Simulation summary

1. MgB7 (Imma): HSE06 theoretical energy band gap 2.17 eV; vs experiment: band gap = 1.9 eV (single crystal, UV-vis spectroscopy)
2. ZrYBaRb3Sb4 (P1): HSE06 theoretical energy band gap 1.16 eV
3. LiCuSb (P-6m2): r2SCAN theoretical energy band gap 0.00 eV
4. Ga18CdP18S (P1): r2SCANh theoretical energy band gap 2.32 eV
5. BeSeO4 (C2221): HSE06 theoretical energy band gap 6.12 eV
6. TiCs4O4 (P-1), start: r²SCAN: GW (G0W0 from r2SCAN) theoretical energy band gap 4.53 eV
7. IrRu2Sc2Dy (P4/mmm): r2SCAN (remark: 4f levels left out) theoretical energy band gap 0.00 eV
8. PbSnC4N2H16I6 (P1): HSE06 theoretical energy band gap 1.84 eV